Q: What does HSE06+D3(BJ) give for copper indium selenide [C2, monoclinic]?
A: The average volume per atom is 21.9 Å3/atom.
In experiments on CuInSe2 (I-42d), the volume is 24.30 Å³/atom (293 K, diffraction).

Task: estimate the DFT-HSE06 result for PbSn₄S₅ [I4, tetragonal].
Answer: average volume per atom 25.3 Å3/atom